Computed values

1. chalcopyrite silver indium telluride: DFT-r2SCAN K_0 44 GPa; vs lab value: bulk modulus 34.01 GPa (powder)
2. cubic CuW3 (space group Fm-3m): DFT-PBEsol calculated density 17.27 g/cm3, average distance from each atom to its closest neighbor 2.678 Å, cell length a 6.184 Å, average distance from the Cu site to its 8 nearest neighbors 2.678 Å